Simulation summary

## BaCaTe2 [P4/mmm], on the lattice of BaSrTe2
PET-OMAD-S (machine-learned potential) results
incompressibility: 26 GPa

## Ti3NbC2N2 [R3m]
rev-vdW-DF2 results
calculated band gap: 0.00 eV

## C10H7Br2NO3S [P-1]
DD-RSH-CAM results
calculated direct gap E$_g$,dir: 5.504 eV

## tetragonal Cr$_4$W$_4$Ta [I4/mmm, #139], +2% biaxial strain in the (001) plane
N12 results
D(E) averaged from about 0.2 eV below to about 0.2 eV above E$_F$: 0.582 states/eV per atom

## rhombohedral Ga$_5$In$_2$As$_6$Sb [R3m, #160]
PET-OMat-S (machine-learned potential) results
elastic stiffness constant C$_{44}$: 26.90 GPa
ν (Hill average): 0.258
empirical Vickers hardness estimate: 4.575 GPa
v$_L$ (polycrystal): 4.237 km s⁻¹
speed of sound (shear waves, polycrystal): 2.420 km s⁻¹
Debye characteristic temperature from elastic data: 269.0 K

## orthorhombic NiZr$_3$O [Cmcm, #63], +2.25% biaxial strain in the (010) plane
r²SCAN results
lattice parameter a: 3.410 Å
b-axis lattice constant: 10.75 Å
length of lattice vector c: 8.987 Å
density: 7.021 g cm⁻³
average nearest-neighbor distance: 2.384 Å
shortest Ni–neighbor distance in the first coordination shell: 2.662 Å

## monoclinic ScAsO$_4$ [P2$_1$/c, #14]
r²SCAN results
formation enthalpy: -2.40 eV atom⁻¹

## MnFe6Co [P4/mmm], -0.75% uniaxial strain along [001]
GGA-PBEsol results
D(E) averaged from about 0.2 eV below to about 0.2 eV above E$_F$: 1.009 states/eV per atom
spin polarization near the Fermi level: 32.92 %
maximum atom-resolved spin moment: 2.261 μ_B
total energy per atom referenced to zero strain: 0.377 meV per atom
uniaxial stress σ (positive in tension): -1.381 GPa

## hexagonal B$_2$Cl$_3$I$_3$ [P$\bar{6}$, #174]
GLLB-SC results
average electron effective mass: 2.35 m_e

## AgInAl5 [P4/mmm]
GGA-PBEsol results
D(E) averaged from about 0.2 eV below to about 0.2 eV above E$_F$: 0.369 states/eV per atom

## rhombohedral GaS [R$\bar{3}$m, #166], at 2 GPa
HSE06+D3 results
calculated band gap: 2.22 eV
observed: GaS (3-layer polytype, R-3m): band gap = 2.55 eV (film, room-temperature photoluminescence)

## orthorhombic Cr$_3$P$_4$ [Immm, #71]
r²SCAN results
calculated band gap: 0.00 eV

## orthorhombic Co$_3$Fe$_3$Mn [Fmm2, #42], +2.4% uniaxial strain along [010]
MACE-MPA-0 (machine-learned potential) results
total energy per atom referenced to zero strain: 4.461 meV per atom
uniaxial stress σ (positive in tension): 5.334 GPa

## monoclinic C$_2$H$_2$N$_6$O$_4$ [P2$_1$/c, #14], at 1.5 GPa
r2SCAN+D3(BJ) results
volume per atom: 10.0 A^3/atom
observed: C2H2N6O4 (P21/c) at ambient pressure: volume = 11.47 Å³/atom (293 K, diffraction)

## β-Sb$_2$O$_3$
HSE06@PBE results
calculated direct gap E$_g$,dir: 2.844 eV
observed: optical gap = 3.3 eV (orthorhombic)

## monoclinic Zn$_2$Ag$_9$ [C2/m, #12]
r²SCAN results
⟨d$_{NN}$⟩ (Ag site, 12-fold coordination): 2.872 Å